Benchmark for CH4LiO3P (P21/c)

Volume: calculated: r²SCAN+D3(BJ) 9.631 Å³/atom; HSE06+D3 9.638 Å³/atom; r²SCAN+D3(BJ)-ATM 9.716 Å³/atom; HSE06+D3(BJ) 9.6 Å³/atom; SevenNet-0+D3(BJ) (machine-learned potential) 9.675 Å³/atom; MACE-MPA-0+D3(BJ) (machine-learned potential) 10.16 Å³/atom; rVV10 9.85 Å³/atom; r²SCAN+rVV10 9.66 Å³/atom | lab: 9.95 Å³/atom (85 K, diffraction)